Ni6Ca2P3 [P-62m]
functional: r2SCAN
atomic volume: 14.0 Å3/atom

C13H9FN4O4 [P-1]
functional: r2SCAN+rVV10
atomic volume: 9.7 Å3/atom

Ra2Cu(OH)6 [P21/c]
functional: r2SCAN
atomic volume: 11.6 Å3/atom

InPtRh [P6_3/mmc]
functional: r2SCAN
atomic volume: 16.2 Å3/atom

CoTi2 [Cmcm]
functional: r2SCAN
atomic volume: 14.5 Å3/atom
experimental value: CoTi2 (Fd-3m): volume = 12.70 Å³/atom (diffraction)

MgAgFrS2 [Cmme]
functional: r2SCAN+rVV10
atomic volume: 27.5 Å3/atom

Ga3RhSc [Pm-3m]
functional: r2SCAN
atomic volume: 16.0 Å3/atom

Bi2O2BrCl [P4mm]
functional: r2SCAN+rVV10
atomic volume: 19.7 Å3/atom

CaTiSnP3O12 [R3c]
functional: r2SCAN+U
atomic volume: 13.3 Å3/atom

Pd3BaGe2 [P6/mmm]
functional: r2SCAN
atomic volume: 19.8 Å3/atom

SrAgBi [Pnma]
functional: r2SCAN+rVV10
atomic volume: 28.7 Å3/atom
experimental value: SrAgBi (P63/mmc): volume = 29.10 Å³/atom (diffraction)

CuY2KBr8 [P-1]
functional: r2SCAN+rVV10
atomic volume: 32.8 Å3/atom

La2RhAu2 [C2/m]
functional: r2SCAN
atomic volume: 24.9 Å3/atom

La2Zn3Al5 [P-4m2]
functional: r2SCAN
atomic volume: 20.2 Å3/atom

Zn7La [Immm]
functional: r2SCAN
atomic volume: 17.5 Å3/atom

Bi10Ba11 [I4/mmm]
functional: r2SCAN+rVV10
atomic volume: 41.1 Å3/atom

AlPtHf4 [I422]
functional: r2SCAN
atomic volume: 19.8 Å3/atom

Ni14TaTi [P4/mmm]
functional: r2SCAN
atomic volume: 11.2 Å3/atom

CaCuZn2 [Cmcm]
functional: r2SCAN
atomic volume: 18.4 Å3/atom

KOsP2O8 [R-3]
functional: r2SCAN
atomic volume: 13.9 Å3/atom

Mg2AmH6 [P4/mmm]
functional: r2SCAN
atomic volume: 12.1 Å3/atom

BaSrCuTe3 [Cmcm]
functional: r2SCAN+rVV10
atomic volume: 33.2 Å3/atom

AuNi2Ti [Pmmn]
functional: r2SCAN
atomic volume: 13.2 Å3/atom

AlTc2Pa [P4/mmm]
functional: r2SCAN
atomic volume: 16.9 Å3/atom